Calculated properties

Compound, experiment, Theory, Electronic DOS in a window of about ±0.2 eV centered on the Fermi energy [states/eV per atom], Average Fermi velocity [10⁵ m/s], Voigt–Reuss–Hill shear modulus [GPa], VRH-averaged elastic modulus E [GPa], C11 [GPa], C12 [GPa]
CsCl-type CuY, "C11 116 GPa, C12 48.4 GPa (300 K, experiment quoted from Morris et al. 2004)", PBE, 0.589, 5.804, 33.69, 87.11, 110.4, 49.90